{"formula": "K2Zn3F8 (potassium zinc fluoride)", "sg": "C2/m", "xc": "r2SCAN shifted to the HSE06 gap", "refractive index in the long-wavelength limit": 1.42, "electronic contribution to the dielectric constant": 2.01, "refractive index n (λ = 589 nm)": 1.42, "optical anisotropy Δn in the long-wavelength limit": 0.011, "Δn at 589 nm": 0.012, "Abbe value": 93}
{"formula": "BaMn2TiSi2O10", "sg": "P2_1/m", "xc": "HSE", "computed band gap [eV]": 1.69}
{"formula": "Y2IrAgC (yttrium iridium silver carbide)", "sg": "P4/mmm", "xc": "r²SCAN", "σ_abs/V for a small spherical nanoparticle in water at λ = 400–700 nm [μm²/μm³]": 16, "σ_abs/V for a small spherical nanoparticle in water at λ = 700–1350 nm [μm²/μm³]": 8.6}
{"formula": "TiTaMoRu", "sg": "F-43m", "xc": "r²SCAN", "volume per atom [Å^3/atom]": 15.6}
{"formula": "ordered Ba0.25Sr0.25Ca0.5", "sg": "Cmcm", "xc": "r²SCAN", "plasma energy [eV]": 1.38, "square root of the mean-square Fermi velocity [×10⁵ m/s]": 2.54, "bulk resistivity × electron mean free path [×10⁻¹⁶ Ω m²]": 77.6, "lowest free-carrier plasma energy [eV]": 0.98, "largest intraband plasma frequency [eV]": 1.89, "ρ_0λ along the best axis [×10⁻¹⁶ Ω m²]": 42.5}
{"formula": "TaTe2 (tantalum telluride)", "sg": "Fmm2", "xc": "r2SCAN+rVV10", "largest sphere-integrated spin magnetisation [μB]": 0.46}
{"formula": "rock-salt PuBi", "xc": "r2SCAN+rVV10", "λ at the reflectance dip [nm]": 510, "dip reflectance [%]": 33}
{"formula": "M'-ErTaO4", "observed": "volume = 12.17 Å³/atom (diffraction)", "xc": "r²SCAN", "volume per atom [Å^3/atom]": 12.0}
{"formula": "V5WMn6 intermetallic", "sg": "Cmmm", "xc": "r²SCAN", "nearest-neighbour bond length d(V–Mn) [Å]": 2.59, "nearest-neighbour bond length d(W–Mn) [Å]": 2.59}
{"formula": "KPa2S5 (potassium protactinium sulfide)", "sg": "Immm", "xc": "r2SCAN+rVV10", "computed band gap of the insulating spin channel [eV]": 1.87}
{"formula": "LaMo2SbO9", "sg": "C2/c", "xc": "r²SCAN", "effective hole mass along a direction tilted 18° from the c axis [m0]": 5.1, "m_h* (18° from a*) [m0]": 16, "hole effective mass along the b axis [m0]": 19}
{"formula": "Ca4AuBiO (calcium gold bismuth oxide)", "sg": "I4mm", "xc": "r2SCAN+rVV10", "EFG V_zz (Bi) [×10²¹ V/m²]": 9.18, "asymmetry parameter of the electric field gradient at Bi": 0.00, "absolute value of the nuclear quadrupole coupling constant of bismuth [MHz]": 93.7, "highest Bi NQR frequency [MHz]": 15.6, "EFG V_zz (O) [×10²¹ V/m²]": 1.81, "asymmetry parameter of the electric field gradient at O": 0.00}
{"formula": "Sc2Mo4Al3C3 i-MAX phase", "xc": "r²SCAN", "plasma energy [eV]": 2.05, "square root of the mean-square Fermi velocity [×10⁵ m/s]": 1.96, "bulk resistivity × electron mean free path [×10⁻¹⁶ Ω m²]": 24.5, "lowest free-carrier plasma energy [eV]": 1.84, "largest intraband plasma frequency [eV]": 2.20, "ρ_0λ along the best axis [×10⁻¹⁶ Ω m²]": 21.5}
{"formula": "LaTeS", "sg": "P4/nmm", "xc": "r2SCAN+rVV10", "volume per atom [Å^3/atom]": 27.0}
{"formula": "LiInNb3Cl9", "sg": "P-1", "xc": "r²SCAN", "EFG V_zz (Li) [×10²¹ V/m²]": -0.04, "asymmetry parameter of the electric field gradient at Li": 0.80, "absolute value of the nuclear quadrupole coupling constant of lithium [MHz]": 0.039, "highest Li NQR frequency [MHz]": 0.021, "EFG V_zz (In) [×10²¹ V/m²]": -2.95, "asymmetry parameter of the electric field gradient at In": 0.41}
{"formula": "LaMgSn intermetallic", "sg": "I4/mmm", "xc": "r²SCAN", "remark": "metallic, and in good metals electrons carry most of the heat", "electronic thermal conductivity from the Wiedemann–Franz law at 300 K [W m⁻¹ K⁻¹]": 10, "Pugh's ratio B/G": 1.51, "longitudinal sound velocity [km/s]": 4.31, "transverse wave speed c_T [km/s]": 2.55, "average sound velocity [km/s]": 2.83, "Debye temperature (Θ_D) [K]": 274, "minimum phonon thermal conductivity [W m⁻¹ K⁻¹]": 0.55}
{"formula": "C4H6N11NaO2", "sg": "C2/c", "xc": "r2SCAN+rVV10", "number of 1s electrons per hydrogen atom in filled states": 0.5, "DOS-weighted average of E − E_VBM over occupied H 1s states [eV]": -7.10}
{"formula": "Li2MoCl6", "sg": "R-3", "xc": "r2SCAN+U+rVV10", "net magnetization [μB/atom]": 0.22}
{"formula": "C14H10Br2N2", "sg": "P2_1/c", "xc": "r2SCAN+rVV10", "average atomic basin volume of carbon from Bader analysis [Å^3]": 10.5, "average atomic basin volume of hydrogen from Bader analysis [Å^3]": 6.2, "average atomic basin volume of nitrogen from Bader analysis [Å^3]": 14.7, "average atomic basin volume of bromine from Bader analysis [Å^3]": 33.6}
{"formula": "Cu2AsSeS2", "sg": "Cmc2_1", "xc": "r²SCAN", "λ at the reflectance dip [nm]": 690, "dip reflectance [%]": 21}
{"formula": "TiTaRh2 intermetallic", "sg": "P4/mmm", "xc": "r²SCAN", "interband ε_2 at 0.5 eV": 74, "interband ε_2 at 0.75 eV": 31, "interband ε_2 at 1 eV": 21, "interband ε_2 at 1.25 eV": 23, "interband ε_2 at 1.5 eV": 24, "interband ε_2 at 2 eV": 24}
{"formula": "C16H11BrN2O3", "sg": "P-1", "xc": "r2SCAN+rVV10 shifted to the HSE06 gap", "refractive index at 3° from [001] at a wavelength of 589 nm": 1.60, "589 nm index of refraction with vibration direction approximately normal to (100)": 2.07, "RI at 589 nm (vibration direction 24° from b)": 2.17}
{"formula": "Pd9Bi2Te", "sg": "P4/mmm", "xc": "r²SCAN", "interband ε_2 at 0.5 eV": 66, "interband ε_2 at 0.75 eV": 34, "interband ε_2 at 1 eV": 24, "interband ε_2 at 1.25 eV": 20, "interband ε_2 at 1.5 eV": 28, "interband ε_2 at 2 eV": 32}
{"formula": "Sc2GeTe", "sg": "P6_3/mmc", "xc": "r²SCAN", "number of 5s electrons per tellurium atom in filled states": 1.7, "DOS-weighted average of E − E_F over occupied Te 5s states [eV]": -11.82, "number of 5p electrons per tellurium atom in filled states": 4.6, "DOS-weighted average of E − E_F over occupied Te 5p states [eV]": -3.44}
{"formula": "EuMn2P2 (europium manganese phosphide)", "sg": "P-3m1", "xc": "r²SCAN", "Eu 5d PDOS at E_F (states/eV/Eu atom)": 0.16, "Eu 4f PDOS at E_F (states/eV/Eu atom)": 1.50, "Mn 3d PDOS at E_F (states/eV/Mn atom)": 0.13, "P 3p PDOS at E_F (states/eV/P atom)": 0.083}
{"formula": "Ba2HBr2F", "sg": "P-4m2", "xc": "r2SCAN+rVV10 shifted to the HSE06 gap", "refractive index in the long-wavelength limit": 1.85, "electronic contribution to the dielectric constant": 3.42, "refractive index n (λ = 589 nm)": 1.89, "optical anisotropy Δn in the long-wavelength limit": 0.009, "Δn at 589 nm": 0.009, "Abbe value": 34}
{"formula": "Sc2Ni2Al intermetallic", "sg": "Immm", "xc": "r²SCAN", "λ at the reflectance dip [nm]": 550, "dip reflectance [%]": 47}
{"formula": "Ca2Rh3IrGe4 (calcium rhodium iridium germanide)", "sg": "P-4m2", "xc": "r²SCAN", "mean Bader charge on calcium atoms [e]": 1.44, "mean Bader charge on rhodium atoms [e]": -0.61, "mean Bader charge on iridium atoms [e]": -0.95, "mean Bader charge on germanium atoms [e]": -0.02}
{"formula": "half-Heusler TiRhBi", "xc": "GW (G0W0@r2SCAN)", "computed band gap [eV]": 1.03}
{"formula": "Mg2InGa6 intermetallic", "sg": "Immm", "xc": "r²SCAN", "spectral extent of optical hyperbolicity [eV]": 0.00, "mean ε2 over 800–2500 nm (interband only, no Drude term)": 49}
{"formula": "filled beta-manganese Mo3Co2N", "xc": "r²SCAN", "elastic stiffness C11 [GPa]": 380, "elastic stiffness C12 [GPa]": 229, "elastic stiffness C44 [GPa]": 115}
{"formula": "ZnGa3ON3", "sg": "P1", "xc": "r²SCAN", "elastic stiffness C11 [GPa]": 313, "elastic stiffness C12 [GPa]": 131, "elastic stiffness C13 [GPa]": 97.5, "elastic stiffness C22 [GPa]": 312, "elastic stiffness C23 [GPa]": 97.1, "elastic stiffness C33 [GPa]": 347}